First-principles data

Q: What does HSE06@PBE give for In<sub>2</sub>GaAlO<sub>6</sub> (P-6m2)?
A: The calculated maximum gap around the Fermi energy is 3.465 eV and the calculated electronic gap between occupied and empty levels is 3.465 eV.

Task: estimate the PET-OMAD-S (machine-learned potential) result for In<sub>2</sub>GaAsP<sub>2</sub> (Cc).
Answer: compression modulus 65 GPa

Q: What does DFT-PBEsol give for the ScIn<sub>3</sub>Te<sub>4</sub>(100) surface (I-42m) (12.4 Å thick film)?
A: The ionization potential (IP) is 5.0 eV.

Q: What does DFT-PBE give for the vanadium aluminium carbide MAX phase(10-10) surface (12.6 Å thick film)?
A: The surface formation energy is 3.1 J/m2.

Task: estimate the DFT (LDA) result for V<sub>Cu</sub><sup>0</sup> (9-fold site) in Hf<sub>3</sub>Cu<sub>4</sub>Ge<sub>2</sub> (P-62m) (simulation box of 27 atoms).
Answer: electronic density of states near the Fermi level (within about 0.4 eV) 0.373 states/eV per atom

Task: estimate the PBE+D3(BJ) result for a sheet of TlGaSeTe (P-3m1) (3 layers).
Answer: energy of cleavage 0.4 J/m2

Q: What does DFT-r2SCAN give for V<sub>P</sub><sup>0</sup> in cubic silicon diphosphide (P-rich limit, 24-atom supercell) (remark: doubtful: it includes the strain energy of another functional's geometry)?
A: The energy of formation is 2.0 eV.

In the lab, GaP (P63mc) shows a band gap of 2.19 eV (nanostructure, film, 10 K, photoluminescence excitation).
Q: What does GLLB-SC give for the (11-20) surface of wurtzite GaP (P63mc) (3.8 Å film)?
A: The calculated lowest direct bandgap is 3.416 eV.